Calculated properties

In experiments on Li2CN2 (I4/mmm), the volume is 11.78 Å³/atom (diffraction). r2SCAN meta-GGA gives Li2CN2 (I4/mmm) a V/N of 11.7 A^3/atom. DFT (PBE) predicts that La2RhGe2 (C2/m) has an E_form of -0.88 eV atom⁻¹. HSE06 hybrid DFT predicts that Ta2Hf3O11 (P2_1/c) has a computed direct gap E_g^dir of 5.03 eV, a density of 10.70 g cm⁻³ and an E_compound − E_competing phases of 22 meV/atom. r2SCAN+U+V gives Pd2MnF6 (R3) (element: Pd) a mean U_LR (r2SCAN) of 4.78 eV and an average intersite interaction V with the ligands from r2SCAN linear-response theory of 1.22 eV. DFT (PBE) gives BeB6 (Fm-3m) a modulus of rigidity of 105 GPa and a Young's modulus (Y) of 269 GPa. r2SCAN+rVV10 gives Bi2O2S (Pnnm) a density of 9.09 g cm⁻³, an E_compound − E_competing phases of -45 meV/atom and an E_coh per atom of 3.89 eV atom⁻¹. r2SCAN meta-GGA gives GaMgSc (P4/nmm) a magnetic moment per atom of 0.13 Bohr magnetons per atom. HSE06 hybrid DFT gives CaRbAs (P4/nmm) a computed direct gap E_g^dir of 2.22 eV. r2SCAN+rVV10 gives ThCuKTe3 (Cmcm) a magnetic moment per atom of 0.00 Bohr magnetons per atom. r2SCAN meta-GGA predicts that Co2Nb2TaZr (Fmm2) has a computed energy gap of 0.00 eV. HSE06 hybrid DFT predicts that CdThF6 (P21/m) has a computed energy gap of 7.48 eV. HSE06 hybrid DFT gives CaSiN2 (P4_12_12) a magnetic moment per atom of 0.00 Bohr magnetons per atom.